Simulation summary

formula & space group & observed & functional & shear modulus [GPa] & Young's modulus [GPa] \\
\hline
2H-MoTe2 & P63/mmc & - & r²SCAN+rVV10 & 30 & 71 \\
Ti20FeBa7O36 & Cm, No. 8 & - & r²SCAN+U & 91 & 227 \\
OsAsSe & P21/c & - & r2SCAN & 108 & 264 \\
Ru3Zr3SiP2 & P-62m, No. 189 & - & r2SCAN & 110 & 282 \\
LiNi6Si4 & P-6m2 & - & r2SCAN & 59 & 159 \\
Y4NaSe5 & Immm, No. 71 & - & r2SCAN & 40 & 100 \\
Ba2CaMoO6 & Fm-3m & - & r2SCAN & 68.5 & 173 \\
Tc3Zr2Si4 & C2/c, No. 15 & - & r2SCAN & 114 & 288 \\
Er2Si2O7 & C2/m & Young's modulus = 182 GPa (beta (type C), ceramic, 300 K, nanoindentation) & r2SCAN & 67 & 177 \\
MgK2S2 & Ibam, No. 72 & - & r2SCAN & 12 & 31 \\
ordered VTe0.0625Se0.9375 & Fmm2, No. 42 & - & r2SCAN & 51 & 127 \\
Y2PS & R-3m, No. 166 & - & r²SCAN+rVV10 & 64 & 157 \\